Simulation summary

## fluorite-type PtAl2 (Fm-3m), +2% biaxial strain in the (001) plane
PBEsol results
lowest ω_opt(Γ) (< 0 if imaginary): 230.1 cm^-1

## GeSi2N4 (Imma), +1.6% biaxial strain in the (001) plane
PBE results
lowest ω_opt(Γ) (< 0 if imaginary): 168.1 cm^-1

## ordered Hf0.5Zr0.5S2, 2D slab, +2.4% uniaxial strain along the shortest lattice vector, other dimensions fixed
PBEsol results
lowest ω_opt(Γ) (< 0 if imaginary): 56.87 cm^-1

## Rb4AsF (R-3m)
SevenNet-0 (machine-learned potential) results
lowest ω_opt(Γ) (< 0 if imaginary): -119.4 cm^-1

## AgAlAs2P2 (C2, no. 5), under an applied pressure of 0.5 GPa
PBEsol results
lowest ω_opt(Γ) (< 0 if imaginary): 41.55 cm^-1

## AuCuAl4 (Cccm)
MACE-MPA-0 (machine-learned potential) results
lowest ω_opt(Γ) (< 0 if imaginary): 55.14 cm^-1

## Li2Na2SSe (R3m, no. 160)
PBEsol results
lowest ω_opt(Γ) (< 0 if imaginary): 82.94 cm^-1

## GaSb3N4 (P-43m)
PET-OMAD-S (machine-learned potential) results
lowest ω_opt(Γ) (< 0 if imaginary): -279.7 cm^-1

## Cd5Hg2S7 (R3m, no. 160)
PET-OMat-S (machine-learned potential) results
lowest ω_opt(Γ) (< 0 if imaginary): 19.26 cm^-1

## CuTa2 (P4/mmm, no. 123)
PW91 results
lowest ω_opt(Γ) (< 0 if imaginary): 52.77 cm^-1

## half-Heusler BiCuMg, +2.25% biaxial strain parallel to (110)
PBEsol results
lowest ω_opt(Γ) (< 0 if imaginary): 127.6 cm^-1

## HfO5W (I4mm, no. 107)
PBE results
lowest ω_opt(Γ) (< 0 if imaginary): -164.9 cm^-1

## CuAu-ordered GaP0.5As0.5
LDA results
lowest ω_opt(Γ) (< 0 if imaginary): 86.36 cm^-1

## perovskite F3KZn, uniaxial ε_[001] = +2%, ε⊥ = 0
PBEsol results
lowest ω_opt(Γ) (< 0 if imaginary): 111.6 cm^-1
mean clamped-ion dielectric constant: 2.399
long-wavelength index of refraction (isotropic average): 1.549
ne − no: 0.001
experiment: unstrained F3KZn (Pm-3m): electronic permittivity = 2.17 (single crystal, infrared reflectivity at room temperature), refractive index = 1.53 (at 589 nm)

## zinc-blende SZn, +0.75% axial strain in the [111] direction
PBEsol results
lowest ω_opt(Γ) (< 0 if imaginary): 277.2 cm^-1
mean clamped-ion dielectric constant: 6.067
long-wavelength index of refraction (isotropic average): 2.463
ne − no: 0.010
experiment: unstrained SZn (sphalerite, F-43m): refractive index = 2.368 (visible); unstrained SZn (wurtzite, P63mc): size of the birefringence = 0.004 (single crystal, at 1400 nm); unstrained SZn (zincblende, F-43m): electronic permittivity = 5

## ordered Ge0.75Si0.25 (R-3m, no. 166), +1% biaxial strain parallel to (0001)
Tersoff (force field) results
lowest ω_opt(Γ) (< 0 if imaginary): 75.10 cm^-1